Computed values

r2SCAN gives Nb29Se6S4 (C2/m) an average volume per atom of 18.9 Å³/atom.
As measured, Bi2S3 (Pnma) has a density of 6.78 g/cm³ (orthorhombic, 298 K). r2SCAN+D4 gives bismuthinite (Bi₂S₃) (Pnma) a ρ of 6.75 g/cm3 and a signed distance to the hull of all other phases (positive above) of -83 meV/atom.
r2SCAN gives the (010) facet of layered perovskite Ca₃Ti₂O₇ (remark: perhaps lowered by a distortion) an E_surf of 0.96 J/m2.
r2SCAN gives a neutral vacant nickel site (Va_Ni) in W-Ni-Pt compound W₃Ni₄Pt₂ (Cmcm) a change in net spin moment caused by a single vacancy of 0.00 μB.
r2SCAN predicts that CuBO₂ (I4̄2d) has a ρ of 5.51 g/cm3, a signed distance to the hull of all other phases (positive above) of 232 meV/atom and a cohesion energy of 5.54 eV/atom.
G0W0 with spin-orbit coupling gives Li4MgCdAs2Te (P3m1) a calculated band gap of 1.97 eV.
r2SCAN gives the (011) surface of In14Ge6SeS28 (P-1) an E_surf of 0.21 J/m2.
In experiments on Y2Ti2O7 (Fd-3m), the volume is 11.70 Å³/atom (293 K, diffraction). PBEsol predicts that pyrochlore Y₂Ti₂O₇ has an average volume per atom of 11.5 Å³/atom.
r2SCAN+rVV10 predicts that Ba₂In₂Te₃ (barium indium telluride) (I2₁3) has an enthalpy of formation of -1.19 eV/atom.
r2SCAN+rVV10 gives GdIn₇Se₁₉S (P2₁) a ρ of 5.22 g/cm3, a signed distance to the hull of all other phases (positive above) of 85 meV/atom and a cohesion energy of 3.30 eV/atom.
When KTa0.5Nb0.5O3 (alloy) is measured, the refractive index is 2.275 (film, at 488 nm). r2SCAN with independent particles and HSE06's gap, at long wavelengths predicts that K2TaNbO6 (P4mm) (gap: HSE06, wavelength: 589, thickness: 500) has a long-wavelength refractive index (IPA) of 2.13 and a long-wavelength birefringence in the independent-particle approximation of 0.063.
r2SCAN gives the Hf-Pd-Bi compound HfPd₅Bi₂ (I4/mmm) a bulk modulus B of 50 GPa.
When LiTa3O8 (C2/c) is measured, the volume is 11.41 Å³/atom (diffraction). HSE06 predicts that lithiotantite (LiTa₃O₈) has an average volume per atom of 11.5 Å³/atom.
HSE06 predicts that Re₂O₇ (rhenium oxide) (R3̄) has a calculated band gap of 5.04 eV.
HSE06 predicts that the Cs-Au compound CsAu (Pm3̄m) has a calculated lowest direct bandgap of 1.65 eV.
r2SCAN predicts that Li₄Ca₃Si₂N₆ (C2/m) has a ρ of 2.86 g/cm3, a signed distance to the hull of all other phases (positive above) of 7 meV/atom and a cohesion energy of 4.52 eV/atom.